Computed values

PBEsol run on AlGa2In2N5 [Imm2, orthorhombic] (remark: without LO-TO splitting) finished: top zone-centre optical mode = 695 cm^-1
rVV10 run on CS2 (carbon disulfide) [R-3c, rhombohedral], pressure: 4 GPa (remark: without LO-TO splitting) finished: top zone-centre optical mode = 1535 cm^-1; vs measured: CS2 (Cmce) at ambient pressure: highest zone-centre phonon = 1530 cm⁻¹ (ATR infrared)
PET-OMat-S (machine-learned potential) run on PtTe2 [P-3m1], +0.5% uniaxial strain along [11-20] (remark: without LO-TO splitting) finished: top zone-centre optical mode = 170 cm^-1
r2SCAN run on Li2CdSnSeSTe2 [Cm] (remark: without LO-TO splitting) finished: top zone-centre optical mode = 367 cm^-1
PET-OMat-S (machine-learned potential) run on Mn4Pd4BiSb3 [P-43m] (remark: without LO-TO splitting) finished: top zone-centre optical mode = 193 cm^-1
MACE-MPA-0 (machine-learned potential) run on Ba5OSe4 [Immm] (remark: without LO-TO splitting) finished: top zone-centre optical mode = 236 cm^-1
LDA run on beta1-AlCu3, uniaxial strain ∥ [001]: -1% (remark: without LO-TO splitting) finished: top zone-centre optical mode = 301 cm^-1
r2SCAN run on HgSn2Te4Zn [C2/m, monoclinic] (remark: without LO-TO splitting) finished: top zone-centre optical mode = 132 cm^-1